Computed values

| Compound | Space group | Theory | Remark | V/N [Å³ per atom] | measured |
|---|---|---|---|---|---|
| BiSb2Te4 | R-3m | BEEF-vdW | - | 35 | - |
| HgZnCd4S3Te3 | Cm | hybrid DFT (HSE06) | - | 29 | - |
| GaAlAg4B2S8 | C2 | DFT (PBEsol) | doubtful: it relaxed to a cell whose proportions differ from the given one's by over 8% | 18 | - |
| U3HfN4 | Pm-3m | DFT (LDA) | - | 13 | - |
| AlCu2Rh2NbTi2 | Pmm2 | PET-OMAD-S (machine-learned potential) | doubtful: it relaxed to a cell whose proportions differ from the given one's by over 8% | 14 | - |
| SnCd3TeSe3 | Fmm2 | DFT (PBEsol) | - | 24 | - |
| beta-cristobalite silica | I-42d | PBEsol+D3(BJ) | - | 14 | SiO2 (P3221): volume = 12.55 Å³/atom (diffraction) |
| ThTlTe2Br | P21/m | DFT (r2SCAN) | - | 40 | - |
| WMoTa4O12 | C2/m | DFT (PBEsol) | doubtful | 11 | - |
| Mo2Ti2N3 | I4/mmm | SevenNet-l3i5 (machine-learned potential) | - | 11 | - |
| Ta4FeCo | I422 | SevenNet-0 (machine-learned potential) | - | 16 | - |
| TiHfMoNbO8 | P2 | DFT (r2SCAN) | - | 13 | - |
| BaBiSbB2O7 | R3 | DFT (r2SCAN) | - | 14 | - |
| Re2Zr | P6_3/mmc | PET-MAD-S 1.6 (machine-learned potential) | - | 18 | - |
| sodium hexafluorotitanate | P-31m | DFT (LDA) | - | 12 | Na2TiF6 (P-3m1): volume = 13.93 Å³/atom (diffraction) |
| CaLi2Br4 | C2/m | DFT (PBEsol) | - | 28 | - |
| Pt8Ba4As3P | C222 | DFT (r2SCAN) | - | 27 | - |
| Bi3Co2MnS6 | C2/m | hybrid DFT (HSE06) | doubtful | 21 | - |
| rock-salt calcium selenide | Fm-3m | SevenNet-0 (machine-learned potential) | - | 27 | - |
| protactinium tetrachloride | I4_1/amd | DFT (PBEsol) | - | 26 | volume = 26.25 Å³/atom (diffraction) |
| ordered BaSe0.75Te0.25 | I4/mmm | PET-OMAD-S (machine-learned potential) | - | 37 | - |
| Ag3Te2 | P-42_1m | DFT (PBEsol) | - | 25 | - |
| GaCu2Y2 | Cmmm | DFT (PBEsol) | - | 19 | - |
| Cd4Zn2S3Te3 | Cm | Stillinger-Weber (force field) | - | 27 | - |